Computed values

harmonic phonons in HSE06 (as a correction to r2SCAN's) predicts that Cs2Mg3W4O16 in I-42d (element: Mg) (remark: relaxed again to an a axis 8% longer than its try's) has a lowest optical phonon at Γ (negative if imaginary) by HSE06 of 15 cm⁻¹, a highest phonon at Γ without the LO shift by HSE06 of 1030 cm⁻¹, a lowest phonon among the waves that double the cell (negative if imaginary) by HSE06 of 13 cm⁻¹, a most imaginary phonon (negative, or 0 if there is none) by HSE06 of 0 cm⁻¹, a top of the phonon spectrum by HSE06 of 1032 cm⁻¹ and a mean phonon frequency by HSE06 of 365 cm⁻¹.

harmonic phonons in HSE06 (as a correction to r2SCAN's) predicts that Ta2Ru4ZnSn in I41/amd (element: Sn) has a lowest optical phonon at Γ (negative if imaginary) by HSE06 of 127 cm⁻¹, a highest phonon at Γ without the LO shift by HSE06 of 261 cm⁻¹, a lowest phonon among the waves that double the cell (negative if imaginary) by HSE06 of 84 cm⁻¹, a most imaginary phonon (negative, or 0 if there is none) by HSE06 of 0 cm⁻¹, a top of the phonon spectrum by HSE06 of 279 cm⁻¹ and a mean phonon frequency by HSE06 of 182 cm⁻¹.

harmonic phonons in HSE06 (as a correction to r2SCAN's) predicts that SiB2O5 in P212121 has a lowest optical phonon at Γ (negative if imaginary) by HSE06 of 69 cm⁻¹, a highest phonon at Γ without the LO shift by HSE06 of 1442 cm⁻¹, a lowest phonon among the waves that double the cell (negative if imaginary) by HSE06 of 45 cm⁻¹, a most imaginary phonon (negative, or 0 if there is none) by HSE06 of 0 cm⁻¹, a highest phonon by HSE06 of 1443 cm⁻¹ and a mean phonon frequency by HSE06 of 672 cm⁻¹.

harmonic phonons in HSE06 (as a correction to r2SCAN's) predicts that Cu3VTeS3 in R3m (element: Cu) has a lowest optical phonon at Γ (negative if imaginary) by HSE06 of 77 cm⁻¹, a highest phonon at Γ without the LO shift by HSE06 of 457 cm⁻¹, a lowest phonon among the waves that double the cell (negative if imaginary) by HSE06 of 41 cm⁻¹, a most imaginary phonon (negative, or 0 if there is none) by HSE06 of 0 cm⁻¹, a top of the phonon spectrum by HSE06 of 470 cm⁻¹ and a mean phonon frequency by HSE06 of 210 cm⁻¹.

harmonic phonons in HSE06 (as a correction to r2SCAN's) predicts that Li3NbO4 in Pmn21 (element: Li) has a lowest optical phonon at Γ (negative if imaginary) by HSE06 of 119 cm⁻¹, a highest phonon at Γ without the LO shift by HSE06 of 845 cm⁻¹, a lowest phonon among the waves that double the cell (negative if imaginary) by HSE06 of 77 cm⁻¹, a most imaginary phonon (negative, or 0 if there is none) by HSE06 of 0 cm⁻¹, a top of the phonon spectrum by HSE06 of 875 cm⁻¹ and a mean phonon frequency by HSE06 of 403 cm⁻¹.

harmonic phonons in HSE06 (as a correction to r2SCAN's) predicts that Be10Si3O16 in P-4 has a lowest optical phonon at Γ (negative if imaginary) by HSE06 of 153 cm⁻¹, a highest phonon at Γ without the LO shift by HSE06 of 1127 cm⁻¹, a lowest phonon among the waves that double the cell (negative if imaginary) by HSE06 of 79 cm⁻¹, a most imaginary phonon (negative, or 0 if there is none) by HSE06 of 0 cm⁻¹, a highest phonon by HSE06 of 1141 cm⁻¹ and a mean phonon frequency by HSE06 of 606 cm⁻¹.

Experiment gives ZrSiO4 (I41/amd) a highest zone-centre phonon of 1008 cm⁻¹ (zircon, tetragonal, Raman spectroscopy). harmonic phonons in HSE06 (as a correction to r2SCAN's) predicts that zircon (ZrSiO4) has a lowest optical phonon at Γ (negative if imaginary) by HSE06 of 146 cm⁻¹, a highest phonon at Γ without the LO shift by HSE06 of 1019 cm⁻¹, a lowest phonon among the waves that double the cell (negative if imaginary) by HSE06 of 102 cm⁻¹, a most imaginary phonon (negative, or 0 if there is none) by HSE06 of 0 cm⁻¹, a highest phonon by HSE06 of 1116 cm⁻¹ and a mean phonon frequency by HSE06 of 481 cm⁻¹.

harmonic phonons in HSE06 (as a correction to r2SCAN's) gives BeTaBO5 in P21/c a lowest optical phonon at Γ (negative if imaginary) by HSE06 of 95 cm⁻¹, a highest phonon at Γ without the LO shift by HSE06 of 1155 cm⁻¹, a lowest phonon among the waves that double the cell (negative if imaginary) by HSE06 of 60 cm⁻¹, a most imaginary phonon (negative, or 0 if there is none) by HSE06 of 0 cm⁻¹, a highest phonon by HSE06 of 1229 cm⁻¹ and a mean phonon frequency by HSE06 of 574 cm⁻¹.